Computed values

| crystal | space group | case | functional | remark | result | measured |
|---|---|---|---|---|---|---|
| HfRuNiSi2 | I-4m2 | - | PET-OMat-S (machine-learned potential) | - | c44 79.10 GPa; ν_VRH 0.310; polycrystalline longitudinal sound velocity 5.714 km/s; polycrystalline shear wave velocity 3.000 km/s; θD from the mean sound velocity 409.5 K | - |
| monoclinic TaNbO5 | P2_1/m, monoclinic | under biaxial strain of +0.8% in the (001) plane | DFT (PBE) | - | hole eff. mass (directional harmonic avg.) 2.367 m_e; E(ε) − E(0) 1.196 meV/atom; avg. in-plane stress (+ = tension) 1.918 GPa | - |
| Li5PS4Cl2 | Amm2 | +0.5% biaxial strain in the (001) plane | DFT (PBEsol) | - | cell volume per atom 18.2 Å3/atom | - |
| hexagonal CdTe | - | - | DFT (PBE) | - | cell volume per atom 36.5 Å3/atom | CdTe (F-43m): volume = 34.01 Å³/atom (diffraction) |
| cubic SrTiO3 | - | under biaxial strain of -0.75% in the (111) plane | DFT (PBE) | - | calculated minimum direct band gap 2.247 eV | unstrained SrTiO3 (perovskite, Pm-3m): smallest direct gap = 3.75 eV (ellipsometry) |
| tetragonal HfTaO4 | P-4m2, tetragonal | - | SevenNet-0 (machine-learned potential) | - | B0 177 GPa | - |
| orthorhombic Cr5Ga11Al2 | Amm2, orthorhombic | - | DFT (PBE) | - | lattice parameter along the a axis 3.761 Å; b-axis lattice constant 3.763 Å; unit cell dimension c 37.66 Å | - |
| orthorhombic ordered Sn0.5Si0.5O2 | Cmmm, orthorhombic | uniaxial strain ε = -1% along [100] | DFT (LDA) | - | cell volume per atom 9.7 Å3/atom | - |
| zinc-blende ScN | F-43m | - | DFT (PBEsol) | - | static relative permittivity 13.2 | ScN (Fm-3m): static permittivity = 29.5 (film, spectroscopic ellipsometry) |
| trigonal Si2CGe | P3m1, trigonal | under biaxial strain of +1% in the (0001) plane | DFT (PBE) | - | N(E) within ~0.4 eV of EF 0.213 states/eV per atom | - |
| orthorhombic TaMo5 | Cmmm, orthorhombic | under biaxial strain of +1% in the (001) plane | vdW-DF-cx | - | calculated band gap 0.00 eV | - |
| orthorhombic TiVGe2Si2 | F222, orthorhombic | - | PET-OMAD-S (machine-learned potential) | - | formation energy per atom -0.48 eV atom⁻¹ | - |
| 3R-NbSe2 | - | under biaxial strain of -1.5% in the (0001) plane | PBE+D3(BJ) | - | N(E) within ~0.2 eV of EF 0.834 states/eV per atom; average band velocity magnitude at EF 2.667 10⁵ m/s; E(ε) − E(0) 6.347 meV/atom; avg. in-plane stress (+ = tension) -2.998 GPa | - |
| GeSi5C2 | Pmm2 | - | DFT (PBE) | - | cell volume per atom 15.2 Å3/atom | - |
| 1T-SnSe2 | P-3m1 | +1.2% biaxial strain in the (0001) plane | PET-OMAD-S+D3(BJ) (machine-learned potential) | doubtful: it relaxed to a cell whose proportions differ from the given one's by over 8%; without LO-TO splitting | ω_max(Γ) 223 cm^-1 | - |
| orthorhombic KO3Cl | Pnma, orthorhombic | - | HSE06@PBE | doubtful: the step to a band edge, which was taken from another method's bands, may not hold here | calculated band gap 7.43 eV | KO3Cl (P21/m): band gap = 8.0 eV (reflection and photoemission yield spectra) |